Calculated properties

With rev-vdW-DF2, we obtain for IrTe2 (P-3m1) a V/N of 25.4 Å³ per atom. As measured, IrTe2 (C2) has a volume of 23.77 Å³/atom (100 K, diffraction).

With PET-OMat-S (machine-learned potential), we obtain for AuCdSn2 (P-3m1) a V/N of 26.6 Å³ per atom.

With SevenNet-0 (machine-learned potential), we obtain for Pt2SbAs (P-6m2) (-2% biaxial strain in the (0001) plane) a V/N of 19.6 Å³ per atom.

Calculations on NbGe2 (niobium digermanide) (I4/mmm) (started as Immm) with PBE yield a V/N of 16.5 Å³ per atom.

With PET-OMAD-S (machine-learned potential), we obtain for Pb6S3SeTe2 (C2/m) (-0.8% uniaxial strain along [100]) a V/N of 28.6 Å³ per atom.

Calculations on RbNb2O5 (Cmmm) with r²SCAN yield a V/N of 12.8 Å³ per atom.

With PBE+D3(BJ), we obtain for WPBr (P-6m2) a V/N of 17.8 Å³ per atom.

Calculations on MoSSe (P-6m2) (P-6m2 order with 30% unlike pairs) with LDA yield a V/N of 18.3 Å³ per atom.

With SevenNet-0 (machine-learned potential), we obtain for MnZn4 (Im-3m) (remark: not the ground state) a V/N of 17.3 Å³ per atom.

Calculations on HfSi (Cmcm) with PET-MAD-S 1.6 (machine-learned potential) yield a V/N of 17.6 Å³ per atom. In the lab, HfSi (Pnma) shows a volume of 16.97 Å³/atom (diffraction).

Calculations on CdZn3O4 (Pm) with PBEsol yield a V/N of 12.8 Å³ per atom.

With MACE-MPA-0 (machine-learned potential), we obtain for AlBN2 (P3m1) (at 5 GPa) a V/N of 8.1 Å³ per atom.

With SevenNet-0 (machine-learned potential), we obtain for Ca2TiPbO6 (P4/mmm) a V/N of 13.5 Å³ per atom.

Calculations on LaCrTeO6 (P-31c) (+0.75% uniaxial strain along [11-20]) with r²SCAN yield a V/N of 13.4 Å³ per atom.

Calculations on GaSbSe2Te (R3m) with PET-OMAD-S+D3(BJ) (machine-learned potential) yield a V/N of 23.7 Å³ per atom.

With PBE, we obtain for Sc3In2N5 (I4/mmm) (-1% biaxial strain in the (001) plane) a V/N of 12.0 Å³ per atom.